r²SCAN predicts that MgScTl in Cmmm has a bulk modulus B0 of 59 GPa.
r²SCAN predicts that F6PdSr in R-3m has a bulk modulus B0 of 65 GPa.
r²SCAN predicts that EuO4V in I4_1/amd has a bulk modulus B0 of 124 GPa. In experiments on EuO4V (I41/amd), the bulk modulus is 119 GPa (powder, high-pressure X-ray diffraction in methanol-ethanol-water).
r²SCAN predicts that TiFeBeSi in F-43m has a bulk modulus B0 of 203 GPa.
r²SCAN predicts that HLaOSe in P4/nmm has a bulk modulus B0 of 26 GPa.
PBE gives O3Re in P6/mmm a bulk modulus B0 of 183 GPa. In experiments on O3Re (Pm-3m), the bulk modulus is 211 GPa (from measured elastic constants).
r2SCAN+rVV10 gives KNb3O2N4 in C2/c a bulk modulus B0 of 77 GPa.
r²SCAN gives B4Re2ScW3 in Pmmm a bulk modulus B0 of 318 GPa.
r²SCAN gives beta-NaFeO2-type MgN2Si a bulk modulus B0 of 186 GPa. When MgN2Si (Pna21) is measured, the bulk modulus is 184 GPa (powder).
r²SCAN predicts that IrLi4Os in P6_3/mmc has a bulk modulus B0 of 83 GPa.
r²SCAN predicts that LaP2Ru2 in I4/mmm has a bulk modulus B0 of 126 GPa. In experiments on it, the bulk modulus is 105 GPa (ThCr2Si2-type tetragonal (uncollapsed), single crystal, high-pressure single-crystal x-ray diffraction).
r²SCAN gives Pa3S4Sc in Pm-3m a bulk modulus B0 of 128 GPa.
r2SCAN+rVV10 predicts that CsTlSnTe3 in Cmcm has a bulk modulus B0 of 14 GPa.
r²SCAN gives CuGe3Na2Y3 in Amm2 a bulk modulus B0 of 54 GPa.
r²SCAN gives PdSbO4 in Cmmm a bulk modulus B0 of 200 GPa.
r²SCAN predicts that Fe2P2Th in I4/mmm has a bulk modulus B0 of 121 GPa.